Hg₂Cd₂MgSe₅ (space group #119) (under biaxial strain of +1.6% in the (001) plane) was studied in revM11 (remark: doubtful: the k-mesh, or the interpolation on it, may be too coarse), where its calculated direct gap E_g,dir equals 5.915 eV. Within HSE06 hybrid DFT, Cr2AlInSe6 (space group Cm) (spins alternating (001) planes) is found to have a calculated direct gap E_g,dir of 1.798 eV and a largest atomic spin magnetic moment of 3.203 μ_B. Within HSE06+D3, C₁₂H₁₀Cl₂ZnN₂O₄ (space group #2) (uniaxial strain ∥ [100]: +3%, transverse dimensions constant) is found to have a calculated direct gap E_g,dir of 4.004 eV, an energy difference ΔE with respect to the unstrained lattice of 0.565 meV/atom and a uniaxial stress (tension positive) of 0.886 GPa. Experimentally, MnTiO3 (R3c) has an ordered moment of 3.9 μB (for Mn, 2 K, neutron diffraction). Within HSE06 hybrid DFT, MnTiO₃-II is found to have a calculated direct gap E_g,dir of 3.164 eV and a largest atomic spin magnetic moment of 4.143 μ_B. Au2CdSiSe4 (space group I-42m) (on the lattice of Ag2CdSiSe4) was studied in HSE06 hybrid DFT, where its calculated direct gap E_g,dir equals 0.427 eV. Within HSE06 hybrid DFT, Zn₄SiGe₃O₁₂ (space group #8) (biaxially strained by +3% in the (010) plane, cell otherwise fixed) is found to have a calculated direct gap E_g,dir of 4.854 eV, an energy difference ΔE with respect to the unstrained lattice of 2.919 meV/atom and an average in-plane stress (tensile positive) of 1.405 GPa. RbAsH₄ (space group #5) was studied in WC, where its calculated direct gap E_g,dir equals 2.394 eV. Cs2NiTeO6 (space group P-3m1) was studied in DD-RSH-CAM, where its calculated direct gap E_g,dir equals 5.311 eV.